Simulation summary

We ran PBEsol on IrRh2Fe3Co2 in Fmmm (remark: doubtful) and found that its spin polarization ratio near the Fermi energy is 7.75 %.
When unstrained ZnS (4-layer polytype, P63mc) is measured, the volume is 19.81 Å³/atom (diffraction). When zinc monosulfide (ZnS) in P63mc (+1% biaxial strain parallel to (0001)) is calculated with r2SCAN, the volume per atom is 19.8 Å3/atom.